Calculated properties

monoclinic Al5N3As2 [#8] | r2SCAN (remark: without LO-TO splitting) | highest zone-center phonon 684 cm⁻¹
tetragonal CdAs2 [#98], -3% (110) biaxial strain | HSE06 (remark: without LO-TO splitting) | highest zone-center phonon 272 cm⁻¹
trigonal LiI [#164], uniaxial [1-100] strain of +1%, laterally clamped | r²SCAN+D3(BJ) (remark: without LO-TO splitting) | highest zone-center phonon 292 cm⁻¹; vs expt.: LiI (Fm-3m): highest zone-centre phonon 144 cm⁻¹ (film, far-infrared transmission)
BaCaAg2Sn2 [Imm2], -0.75% biaxial strain in the (100) plane | r2SCAN (remark: without LO-TO splitting) | highest zone-center phonon 159 cm⁻¹
hexagonal MoN2 [#187], P = 10 GPa | r2SCAN (remark: without LO-TO splitting) | highest zone-center phonon 1139 cm⁻¹
hexagonal ordered Zn0.25Mg0.75 [#187] | r2SCAN (remark: without LO-TO splitting) | highest zone-center phonon 262 cm⁻¹
trigonal CsGeSbI6 [#149], P = 4 GPa | r2SCAN (remark: without LO-TO splitting) | highest zone-center phonon 178 cm⁻¹
hexagonal Y2In [#194] | SevenNet-l3i5 (machine-learned potential) (remark: without LO-TO splitting) | highest zone-center phonon 137 cm⁻¹
La2Ni3Ge [P-6m2], +0.5% biaxial strain in the (0001) plane | MACE-MPA-0 (machine-learned potential) (remark: without LO-TO splitting) | highest zone-center phonon 206 cm⁻¹
rhombohedral ZnAl2HfO6 [#146] | PBEsol (remark: without LO-TO splitting) | highest zone-center phonon 695 cm⁻¹
CsRb2TlCl6 [R3] | WC (remark: without LO-TO splitting) | highest zone-center phonon 248 cm⁻¹
Cd2ZnSe3 [I-4m2], at 3 GPa | PBEsol (remark: without LO-TO splitting) | highest zone-center phonon 221 cm⁻¹
rhombohedral AuSn2 [#166] | PET-OMat-S (machine-learned potential) (remark: doubtful: this method may have relaxed the cell to another structure than the given one; without LO-TO splitting) | highest zone-center phonon 94 cm⁻¹
WC-type ZrSe | PET-OMAD-S (machine-learned potential) (remark: without LO-TO splitting) | highest zone-center phonon 240 cm⁻¹
tetragonal Y5Co4Cu [#123] | r2SCAN (remark: without LO-TO splitting) | highest zone-center phonon 194 cm⁻¹
monoclinic Sr2P2O7 [#12] | r2SCAN (remark: without LO-TO splitting) | highest zone-center phonon 1101 cm⁻¹